* Tl3FeF6 in Fm-3m, No. 225: r²SCAN+U maximum local magnetic moment 4.07 μB, net magnetization 0.00 T, lowest energy among non-FM spin configurations, referenced to FM -6 meV per magnetic atom
* Li3Bi in R3m, No. 160: hybrid DFT (HSE06) theoretical Eg 0.98 eV [experimental value: Li3Bi (Fm-3m): band gap 0.7 eV (thermal gap)]
* Sc2Be2C2S in R-3m, No. 166: hybrid DFT (HSE06) theoretical lowest direct bandgap 2.19 eV
* NaBa3Nd2Zn12 in Imm2, No. 44: a learned potential, harmonic, on a structure that the potential relaxed and DFT didn't lowest Γ-point optical phonon frequency from a machine-learned potential (negative if imaginary) 36 cm⁻¹, highest zone-centre mode wavenumber from an ML force field neglecting LO/TO splitting 175 cm⁻¹, lowest phonon frequency at cell-doubling wavevectors from a machine-learning potential (negative if imaginary) 19 cm⁻¹, frequency of the most unstable phonon mode with a machine-learned interatomic potential (negative, or 0 if all modes are stable) 0 cm⁻¹, phonon ω_max (MLIP) 176 cm⁻¹, average phonon frequency from a machine-learning interatomic potential 104 cm⁻¹
* Li2Yb8O9 in R-3m: hybrid DFT (HSE06) theoretical lowest direct bandgap 0.76 eV
* HgAt in I4/mmm, No. 139: HSE06 with spin-orbit coupling theoretical Eg 1.01 eV
* Mn2Nb2O9 in C2/m, No. 12: derived from a Pourbaix diagram (r²SCAN+U, with tabulated energies of ions and oxides) largest thermodynamic driving force for aqueous decomposition at pH 0 over the 1.23 to 1.8 V potential window, normalized per Mn atom 1.02 eV
* Sb2O3 in Fd-3m, No. 227: G0W0 with the Bethe-Salpeter equation (from r²SCAN) lowest direct excitonic transition energy from G₀W₀ and the Bethe–Salpeter equation 4.72 eV, theoretical Eb of the optical-gap exciton 0.58 eV
* CNBr in Pmmn, No. 59: r²SCAN+rVV10 magnetization M 0.00 Bohr magnetons per atom
* RaCd2As2 in Pnma: HSEsol enthalpy of formation -0.69 eV/atom
* La2MnTiO6 in P21/c: r²SCAN+U cell volume per atom 12.8 Å^3/atom
* BiSb3Cl2 in Pnma, No. 62: HSEsol theoretical Eg 0.91 eV